Task: estimate the r2SCAN+rVV10 result for the barium titanium oxide Ba$_{4}$Ti$_{3}$O$_{10}$ (space group Cmce).
Answer: bulk modulus 109 GPa

Task: estimate the HSEsol result for cubic AsB (space group F$\bar{4}$3m).
Answer: calculated least direct gap 4.11 eV, calculated band gap with spin-orbit coupling 1.68 eV, density 5.32 g/cm³ and energy above competing phases -9 meV/atom
In experiments on AsB (F-43m), the smallest direct gap is 4.12 eV (zinc blende, 300 K, spectroscopic ellipsometry), the band gap is 1.82 eV (cubic (zinc blende), single crystal, 300 K, UV-visible absorption) and the density is 5.22 g/cm³.

Task: estimate the r2SCAN result for BaGa2As2 (space group P21/c).
Answer: energy of formation -0.81 eV per atom

Task: estimate the PBEsol result for the (010) surface of CuCdVO4 (space group Cmcm).
Answer: surface energy 0.40 J/m²

Q: What does r2SCAN give for Sc5Ni2Bi (space group I4/mcm)?
A: The bulk modulus is 56 GPa.

Task: estimate the r2SCAN result for the (11-1) surface of Rb2GeS3 (space group C2/m).
Answer: surface energy 0.16 J/m²

Task: estimate the r2SCAN result for O$_{3}$SZn$_{4}$ (space group I$\bar{4}$2m).
Answer: electronic permittivity by r2SCAN 4.90

Q: What does r2SCAN give for intermetallic ZrTaNi$_{6}$(30$\bar{3}$1) (space group P$\bar{6}$m2) (spin polarisation off)?
A: The surface energy is 2.50 J/m².